monoclinic Na8Cu3V2O10 (space group Cm); PBE+U; volume per atom: 14.6 Å^3/atom
hexagonal LaCl3 (space group P63/m), biaxially strained by -2.4% in the (0001) plane; PBE; lowest optical phonon frequency at Γ (imaginary shown as negative): 75.63 cm^-1; average electronic part of the relative permittivity: 3.821; mean long-wavelength refractive index: 1.955; birefringence n∥ − n⊥ relative to the optic axis: 0.082 [lab value: unstrained LaCl3 (P63/m): refractive index 1.9 (at 335 nm, at emission peak wavelength); unstrained LaCl3 (hexagonal, P63/m): electronic permittivity 3.71 (single crystal, along c, IR reststrahlen reflection fit)]
3C-SiC, biaxially strained by +1% in the (001) plane; GLLB-SC; calculated bandgap energy: 2.28 eV [lab value: unstrained SiC (F-43m): band gap 2.3 eV]
cubic Sr3PCl3 (space group Pm-3m); PET-OMat-S (machine-learned potential); speed of sound (longitudinal, polycrystalline): 4.610 km/s; transverse sound velocity vt of the polycrystalline aggregate: 2.718 km/s; ΘD (elastic): 283.3 K
rhombohedral HfTa4C5 (space group R-3m), biaxially strained by -0.5% in the (0001) plane; PBE; near-Fermi-level density of states (DOS, window half-width ≈ 0.2 eV): 0.274 states/eV per atom
tetragonal Hf5CN4 (space group I4/m), in the unit cell of Ti5CN4; PBE; mean nearest-neighbor separation: 2.128 Å; average distance from the Hf site to its 6 nearest neighbors: 2.132 Å
orthorhombic Ga4PAs3 (space group Amm2); PBE+D3; calculated minimum vertical band gap: 0.571 eV [lab value: Ga4PAs3 (alloy, F-43m): band gap 1.72 eV (film, photoluminescence)]
monoclinic Nb2W2Mo (space group C2/m); LDA; lattice constant a: 13.06 Å; b-axis lattice constant: 4.488 Å; c-axis lattice parameter: 2.753 Å; mass density: 13.50 g/cc; mean nearest-neighbor separation: 2.701 Å; cell angle beta (conventional cell): 97.94 degrees
fluorite-type CoSi2 (space group Fm-3m); LDA; near-Fermi-level density of states (DOS, window half-width ≈ 0.2 eV): 0.343 states/eV per atom; mean Fermi speed: 7.444 10⁵ m/s
NaCl-type BaSe, under 1.5 GPa pressure; vdW-DF2; volume per atom: 37.9 Å^3/atom [lab value: BaSe (Fm-3m) at ambient pressure: volume 35.94 Å³/atom (diffraction)]
SnSi3 (space group P-4m2), +1.5% uniaxial strain along [110]; GFN1-xTB (tight binding); E_strain: 1.131 meV per atom; stress along the uniaxial loading direction (positive for tension): 0.993 GPa
orthorhombic ScGaB2N4 (space group Amm2); PBEsol; calculated minimum vertical band gap: 1.952 eV
cubic Ba2ZrTiO6 (space group Fm-3m), under uniaxial strain of +0.5% in the [110] direction; PBEsol; volume per atom: 13.5 Å^3/atom
rhombohedral Co4GeSi3 (space group R3), under 4.5 GPa pressure; PBE; lattice constant a: 6.278 Å; c-axis lattice parameter: 7.749 Å; mass density: 7.395 g/cc; mean nearest-neighbor separation: 2.321 Å; shortest Si–neighbor distance in the first coordination shell: 2.309 Å; maximum first-shell Si–neighbour separation r_max: 2.780 Å
HfNbN2 (space group P4/mmm); PET-MAD-S 1.6 (machine-learned potential); ΔHf: -1.52 eV per atom
GeSe, free-standing 2D crystal, both in-plane lattice constants changed by +1%; PET-OMat-S (machine-learned potential) (remark: doubtful: it relaxed to a cell whose proportions differ from the given one's by over 8%); E_strain: 1.271 meV per atom; average in-plane stress (tensile positive): 0.455 N/m
ZrSnSe4, free-standing 2D crystal; PBE; electron work function: 5.88 eV
trigonal Al3As2Sb (space group P3m1); PBEsol (remark: doubtful); me*: 0.10 m0
orthorhombic Fe2CoNi (space group Cmcm); LDA; calculated bandgap energy: 0.00 eV
rhombohedral ScBi2FeO6 (space group R3); PBEsol; ΔHf: -1.85 eV per atom
tetragonal MgZnO2 (space group P-4m2), under 8 GPa pressure; PBEsol (remark: without LO-TO splitting); ω_max(Γ): 594 cm^-1
monoclinic SnSSe (space group C2/m), uniaxial [010] strain of -2.25%, laterally clamped; PBE+D3(BJ); calculated minimum vertical band gap: 0.991 eV
tetradymite-type Sb2SeTe2, biaxially strained by +1.6% in the (0001) plane; PBE+D3(BJ)+SOC (remark: doubtful: the gap is so narrow that the bands may be crossed or inverted); calculated minimum vertical band gap: 0.265 eV [lab value: unstrained Sb2SeTe2 (R-3m): band gap 0.34 eV (296 K, optical transmission)]
trigonal GaAl3N4 (space group P3m1), uniaxial [0001] strain of +1.6%, laterally clamped; PET-MAD-S 1.6+D3(BJ) (machine-learned potential) (remark: without LO-TO splitting); ω_max(Γ): 809 cm^-1
orthorhombic CsMnFeF6 (space group Imma); PBE+U; calculated band gap on the k-point mesh, which may exceed the true gap (0 if below 0.1 eV): 1.44 eV
ScN (space group P63/mmc), started as NiAs type; HSEsol; calculated minimum vertical band gap: 0.994 eV [lab value: ScN (rock-salt, Fm-3m): smallest direct gap 2.1 eV]
trigonal MgCd2SnO4 (space group P3m1), in the unit cell of MgCd2ZnO4; LDA; near-Fermi-level density of states (DOS, window half-width ≈ 0.2 eV): 0.106 states/eV per atom
TiNb2N3 (space group P-3m1); PET-MAD-S 1.6 (machine-learned potential); volume per atom: 10.3 Å^3/atom
tetragonal In2SbP (space group P4mm); r²SCAN+rVV10 (remark: doubtful); near-Fermi-level density of states (DOS, window half-width ≈ 0.2 eV): 0.196 states/eV per atom
ZnSnN2 (space group R3m); SevenNet-0 (machine-learned potential); volume per atom: 14.1 Å^3/atom
Ga5AlN6 (space group P31m), +4.5% biaxial strain in the (0001) plane, other dimensions held; GFN1-xTB (tight binding); E_strain: 34.38 meV per atom; average in-plane stress (tensile positive): 8.604 GPa
zinc-blende GeC (space group F-43m), biaxially strained by +3% in the (001) plane; PBEsol; calculated minimum vertical band gap: 2.812 eV